Computed values

PBEsol run on monoclinic rubidium potassium thallium iodide Rb2KTlI4 in P2/m, No. 10 finished: volume = 45.2 Å³ per atom
TPSS run on tetragonal BeCN2 in I-4m2, No. 119, under 5 GPa pressure finished: volume = 9.2 Å³ per atom
r2SCAN run on MgZn2O3 in I4/mmm finished: volume = 9.6 Å³ per atom
PBEsol run on trigonal InAl3SbAs3 in P3m1, No. 156 finished: volume = 25.6 Å³ per atom
LDA run on Sc3C2 in P-3m1 finished: volume = 15.6 Å³ per atom
PBEsol run on orthorhombic IrPtAl2 intermetallic in Pmmm, No. 47 finished: volume = 13.9 Å³ per atom
PET-MAD-S 1.6 (machine-learned potential) run on Rb2CN2 in C2/m finished: volume = 20.6 Å³ per atom
PBEsol run on orthorhombic potassium platinum sulfide K2PtS2 in Cmc21, No. 36 finished: volume = 24.3 Å³ per atom; vs measured: K2PtS2 (Immm): volume 23.82 Å³/atom (diffraction)
optPBE-vdW run on monoclinic zirconium molybdenum carbide Zr3Mo3C4 in C2, No. 5 finished: volume = 13.5 Å³ per atom
optB86b-vdW run on tetragonal titanium tantalum niobium germanide Ti2TaNbGe2 in P-4m2, No. 115 finished: volume = 17.1 Å³ per atom
PBEsol run on CsPdBr3 in C2/m finished: volume = 35.8 Å³ per atom
HSE06 run on cubic hafnium iridium bismuth antimonide Hf4Ir4Bi3Sb in P-43m, No. 215 finished: volume = 21.5 Å³ per atom
PBEsol run on orthorhombic barium calcium cadmium sulfide BaCaCdS3 in Cmcm, No. 63 finished: volume = 24.9 Å³ per atom
PET-MAD-S 1.6 (machine-learned potential) run on orthorhombic Pb3ZnSeTe3 in Amm2, No. 38 finished: volume = 33.6 Å³ per atom
rVV10 run on cubic barium bromoiodide in F-43m, No. 216 finished: volume = 43.0 Å³ per atom
r2SCAN+D3(BJ) run on trigonal Si4Se7S in P3m1, No. 156 finished: volume = 21.1 Å³ per atom